Simulation summary

formula & symmetry & system & method & average volume per atom [Å3/atom] & experimental value \\
\hline
BiGaSO6 & P312 & - & SCAN+rVV10 & 11.2 & - \\
ordered ScTe₀.₅S₀.₅ & #160 & (10-10)-plane biaxial strain: +1% & DFT (PBEsol) & 20.6 & - \\
CaF2-type NiSi₂ & - & (001)-plane biaxial strain: -1.5% & WC & 13.1 & unstrained NiSi2 (Fm-3m): volume = 13.17 Å³/atom (diffraction) \\
Mo3P2 & P4/mbm & - & LAK & 14.4 & - \\